Computed values

HSE06+D3 run on Cr3Lu2N10Sc5 (space group C2, #5) finished: calculated least direct gap = 1.67 eV, density = 6.80 g/cm³
r2SCAN+U run on Li2FeSiO4 (space group P2/c) finished: density = 3.94 g/cm³, energy above competing phases = 126 meV/atom
r2SCAN+rVV10 run on CsAgHgTe2 (space group I-4m2) finished: energy of formation = -0.56 eV per atom
optB86b-vdW run on SnO (stannous oxide) (space group Pca21, #29) finished: energy of formation = -1.39 eV per atom [experiment: SnO (P4/nmm): formation enthalpy -285.8 kJ/mol (298 K, Barin thermochemical tables)]